First-principles data

According to MACE-MPA-0+D3(BJ) (machine-learned potential), ordered Cd0.75Zn0.25Cl2 in #12 has a formation energy of -1.3 eV per atom. According to MACE-MPA-0 (machine-learned potential), LuScS2 in #123 has a highest zone-centre vibration of the computed cell of 287.4 cm⁻¹ and an energy of mixing from ScS and LuS in the Fm-3m structure of 13.51 meV/atom. According to DFT (LDA), GaAlPSb (11-20) in #160 (6.2-Å-thick slab) has a surface energy of 0.7 J/m². At the PBE+D3(BJ) level, an isolated sheet of Ga2Te2ClI in #10 (4 layers thick) shows a cleavage energy of 0.2 J/m². According to DFT-PBEsol, ordered In0.5Al0.5Sb in #115 (biaxially strained by -2.25% in the (001) plane) has a lattice constant a of 4.372 Å and a lattice constant c of 6.494 Å. Experimentally, ZnO (P63mc) has a volume of 11.90 Å³/atom (293 K, diffraction). According to DFT-PBEsol, zinc-blende ZnO has a volume of 12 Å³ per atom. At the PET-OMat-S (machine-learned potential) level, Ni2Pd2GeSi3 in #6 shows a shear modulus (Hill average) of 52.13 GPa, a Young's modulus (Hill average) of 139.3 GPa, a highest zone-centre vibration of the computed cell of 404.6 cm⁻¹ and an energy of mixing from Ni4GeSi3 and Pd4GeSi3 in the Pm structure of 44.88 meV/atom. According to DFT-PBE, Fe_Ga in ordered Ga0.5Al0.5N in #26 (1-in-8 replacement) has a lattice constant a of 3.174 Å, a lattice constant b of 5.491 Å, a lattice constant c of 5.142 Å, a mean distance from the doped site to its 4 nearest neighbours of 1.981 Å and a change in volume per atom of 0.094 %. Experiment gives Hf2Ga (I4/mcm) a band gap of 0 eV (C16 (Al2Cu type), a metal, no gap). According to PW91, Hf2Ga in #140 has a calculated band gap of 0.0 eV. According to PBE+D3(BJ), ordered MnSe0.75Te0.25 in #38 has a calculated band gap of 0.0 eV. According to DFT-PBEsol, Ti8C3N in #21 has a density of states within about 0.4 eV of the Fermi level of 0.667 states/eV per atom and an energy of mixing from Ti2N and Ti2C in the I41/amd structure of -5.247 meV/atom. According to PBE+D4, the (11-20) surface of In2PAs in R3m (8.6 Å film) has an electron affinity of 4.0 eV. According to DFT-PBE, ordered Hf0.5Zr0.5As2 in #31 has a density of states within about 0.4 eV of the Fermi level of 0.169 states/eV per atom. At the DFT-PBEsol level, the (11-20) surface of KHgSb in P63/mmc (9.6 Å film) shows a surface energy of 0.4 J/m². According to PBE+D3(BJ), an isolated sheet of ordered Sb2Se1.5Te1.5 in #8 (1 ML) has a cleavage energy of 0.4 J/m². According to HSE06@PBE, ordered Mg0.25Zn0.75O (11-20) in #156 (6.5-Å-thick slab) has an ionization energy of 7.4 eV.